rhombohedral ordered Mg0.4Cd0.2Zn0.4O in R3m was studied in MACE-MPA-0 (machine-learned potential), where its stiffness matrix element C44 equals 29.91 GPa, its Poisson's ratio (Voigt–Reuss–Hill average) equals 0.345, its longitudinal wave speed c_L in a polycrystal equals 5.740 km s⁻¹, its S-wave velocity of the polycrystalline material equals 2.793 km s⁻¹ and its Debye temperature from elastic wave velocities equals 395.9 K.

Within SCAN, hexagonal InSrP in P-6m2 is found to have a density of states N(E) averaged over approximately E_F ± 0.2 eV of 0.392 states/eV per atom and a Fermi-surface average of v_F of 5.609 10⁵ m/s.

Within GGA-PBE, AgW in Pm-3m is found to have a volume per atom of 16.6 A^3/atom.

10H-zinc sulphide in P63mc (under biaxial strain of +1.6% in the (0001) plane, other dimensions fixed) was studied in LDA, where its directionally averaged hole effective mass (harmonic mean) equals 0.357 m_e. In experiments on unstrained ZnS (wurtzite, P63mc), the hole mass is 0.6 m_e.

Within PBE+rVV10L, orthorhombic ordered In0.5Ga0.5Te in I222 is found to have a volume per atom of 29.8 A^3/atom.

Within GGA-PBEsol, cubic VKRb2F6 in Fm-3m (-3.6% axial strain in the [111] direction) is found to have a density of states N(E) averaged over approximately E_F ± 0.2 eV of 0.751 states/eV per atom, a spin polarization near the Fermi level of 100 %, a largest atomic spin magnetic moment of 1.840 μB, a strain energy per atom of 2.081 meV atom⁻¹ and a longitudinal stress in uniaxial tension (+) or compression (−) of -1.075 GPa.

Within rev-vdW-DF2, hexagonal B2NP in P-6m2 is found to have an enthalpy of formation of 0.11 eV atom⁻¹.

Within r²SCAN, tetragonal ordered Sn0.125Ge0.125Si0.75 in P-42m is found to have a volume per atom of 22.0 A^3/atom.

Within GFN1-xTB (tight binding), cubic InB3N4 in P-43m is found to have a directionally averaged hole effective mass (harmonic mean) of 1.076 m_e, a G_Hill of 123.6 GPa, a VRH-averaged elastic modulus E of 318.2 GPa, a stiffness matrix element C11 of 382.3 GPa and a stiffness matrix element C12 of 182.7 GPa.

Within PBE+D3(BJ), 1T-hafnium diselenide in P-3m1 (-0.8% axial strain in the [11-20] direction) is found to have a strain averaged over the two transverse directions of 0.138 %.

wurtzite aluminum antimonide in P63mc (biaxially strained by -1% in the (10-10) plane) was studied in GGA-PBE (remark: doubtful), where its average ε_∞ equals 11.65. Experimentally, unstrained AlSb (zincblende, F-43m) has an electronic permittivity of 9.88 (300 K).

Within GGA-PBEsol, InN in F-43m is found to have an enthalpy of formation of 0.00 eV atom⁻¹. Experimentally, InN (P63mc) has a formation enthalpy of -17 kJ/mol (298 K, Barin thermochemical tables).

Within LDA, Fe3Co4Pt5 in Pmmm is found to have a density of states N(E) averaged over approximately E_F ± 0.4 eV of 0.999 states/eV per atom, a spin polarization near the Fermi level of -46.50 % and a largest atomic spin magnetic moment of 2.978 μB.

SbBN2 in R3m was studied in LDA, where its density of states N(E) averaged over approximately E_F ± 0.2 eV equals 0.221 states/eV per atom and its Fermi-surface average of v_F equals 5.184 10⁵ m/s.

trigonal Ge2As2Te5 in P-3m1 (biaxially strained by -1.2% in the (0001) plane) was studied in rev-vdW-DF2, where its theoretical VBM–CBM gap equals 0.35 eV.

tetragonal ordered Ga0.125Al0.875As in P-4m2 was studied in GGA-PBEsol, where its frequency of the lowest Γ-point optical mode (negative values denote imaginary frequencies) equals 76.83 cm^-1, its average ε_∞ equals 9.968 and its mean long-wavelength refractive index equals 3.157.

Within GGA-PBEsol, cubic HfNF in F-43m (ε = -3.6% along [111], all other strain components zero) is found to have a frequency of the lowest Γ-point optical mode (negative values denote imaginary frequencies) of 273.4 cm^-1 and an average ε_∞ of 6.117.

rock-salt scandium mononitride was studied in optB88-vdW, where its volume per atom equals 11.4 A^3/atom. In experiments on it, the volume is 10.94 Å³/atom (diffraction).

Within GGA-PBE, gallium(III) arsenide (GaAs) is found to have a density of 5.052 g/cm3, an avg. NN distance r_NN of 2.490 Å, a unit-cell edge length a of 5.751 Å and an avg. NN distance at the As site (4 neighbors) of 2.490 Å. Experiment gives it a density of 5.31 g/cm³ (crystalline) and a = 5.65 Å (unstrained).

tetragonal magnesium metatitanate (MgTiO3) in I4/mcm was studied in GGA-PBE, where its theoretical VBM–CBM gap equals 2.22 eV. In the lab, MgTiO3 (R-3) shows a band gap of 3.7 eV (298 K).

cubic SZO in Pm-3m (at 3 GPa) was studied in GGA-PBEsol (remark: without LO-TO splitting), where its top zone-centre optical mode equals 595 cm^-1.

Within GGA-PBE, Sr2InMnGe2 in Pnma is found to have an enthalpy of formation of -0.34 eV atom⁻¹.

CoMnTe2 in P-3m1 was studied in GGA-PBEsol, where its theoretical VBM–CBM gap equals 0.00 eV.

Within GGA-PBE, LaPtInSi2 in Pmm2 (+2% uniaxial strain along [100]) is found to have a total DOS at the Fermi energy of 0.377 states/eV per atom, a strain energy per atom of 1.681 meV atom⁻¹ and a longitudinal stress in uniaxial tension (+) or compression (−) of 1.452 GPa.

Within GGA-PBE, cubic SrTiO3 in Pm-3m (+2% biaxial strain in the (110) plane) (remark: without LO-TO splitting) is found to have a top zone-centre optical mode of 503 cm^-1. Experiment gives unstrained SrTiO3 (cubic perovskite, Pm-3m) a highest zone-centre phonon of 546 cm⁻¹ (earlier experimental reports).

Within PBE0, AlB2N2P in Amm2 is found to have a theoretical VBM–CBM gap of 2.17 eV.

orthorhombic NiPtFeMn in Pmm2 (under biaxial strain of -1.5% in the (001) plane, other dimensions fixed) was studied in MACE-MPA-0 (machine-learned potential), where its strain energy per atom equals 8.695 meV atom⁻¹ and its mean in-plane stress (negative in compression) equals -7.239 GPa.

orthorhombic SnCu2Tl2S4 in Ibam was studied in GGA-PBEsol, where its volume per atom equals 21.9 A^3/atom. In the lab, SnCu2Tl2S4 (Ibam) shows a volume of 22.58 Å³/atom (175 K, diffraction).

Within GGA-PBEsol, ScInN2 in R-3m (+2% biaxial strain in the (0001) plane, other dimensions held) is found to have an avg. NN distance r_NN of 2.296 Å, a shortest N nearest-neighbour distance of 2.264 Å and a longest N bond length in the first coordination shell of 2.343 Å.

Within r2SCAN+rVV10, monoclinic Ni4Pt3CoSi8 in Cm (-1.5% axial strain in the [001] direction) is found to have a volume per atom of 12.9 A^3/atom.

Within MACE-MPA-0 (machine-learned potential), sperrylite (platinum diarsenide) (remark: without LO-TO splitting) is found to have a top zone-centre optical mode of 273 cm^-1.

Within r²SCAN, trigonal HgCd5S3Te3 in P3m1 (biaxially strained by +1% in the (11-20) plane) is found to have a unit-cell edge length a of 4.424 Å, a unit-cell edge length c of 21.86 Å, a density of 5.626 g/cm3, an avg. NN distance r_NN of 2.632 Å, a shortest S nearest-neighbour distance of 2.547 Å and a longest S bond length in the first coordination shell of 2.664 Å.